Q: What does r2SCAN+rVV10 give for Hf₂SnPtSe₈ (P3m1)?
A: The wavenumber of the lowest-lying optical phonon at the Brillouin zone centre (negative if imaginary) is 14.69 cm-1.

Task: estimate the MACE-MPA-0 (machine-learned potential) result for LiCdInSe3 (Cm).
Answer: wavenumber of the lowest-lying optical phonon at the Brillouin zone centre (negative if imaginary) 42.75 cm-1

Task: estimate the PET-OMAD-S (machine-learned potential) result for In₂Ga₂AsSbP₂ (Pm).
Answer: wavenumber of the lowest-lying optical phonon at the Brillouin zone centre (negative if imaginary) 42.88 cm-1

Task: estimate the SevenNet-0 (machine-learned potential) result for Ta₂NbPt (Fm3̄m).
Answer: wavenumber of the lowest-lying optical phonon at the Brillouin zone centre (negative if imaginary) 83.90 cm-1

Experimentally, unstrained YAlO3 (Pnma) has a refractive index of 1.95. Experimentally, unstrained YAlO3 (orthorhombic distorted perovskite (Pbnm), Pnma) has an electronic permittivity of 3.7 (single crystal, along c, 300 K, spectroscopic ellipsometry).
Q: What does r2SCAN+D3(BJ) give for YAlO₃ (Pnma) (under uniaxial strain of -1.2% in the [100] direction)?
A: The wavenumber of the lowest-lying optical phonon at the Brillouin zone centre (negative if imaginary) is 131.2 cm-1, the ⟨ε∞⟩ is 3.857 and the polarization-averaged long-wavelength refractive index is 1.964.

Task: estimate the GGA-PBEsol result for Ta₂NiPdAl₂ (C2/m).
Answer: wavenumber of the lowest-lying optical phonon at the Brillouin zone centre (negative if imaginary) 81.22 cm-1

Q: What does rVV10 give for GaCl₂I (C2/m) (P = 1.5 GPa)?
A: The wavenumber of the lowest-lying optical phonon at the Brillouin zone centre (negative if imaginary) is 28.81 cm-1.

Task: estimate the PET-OMat-S (machine-learned potential) result for Ir5Tl (Cmmm) (on the lattice of Pt5Tl).
Answer: wavenumber of the lowest-lying optical phonon at the Brillouin zone centre (negative if imaginary) 30.74 cm-1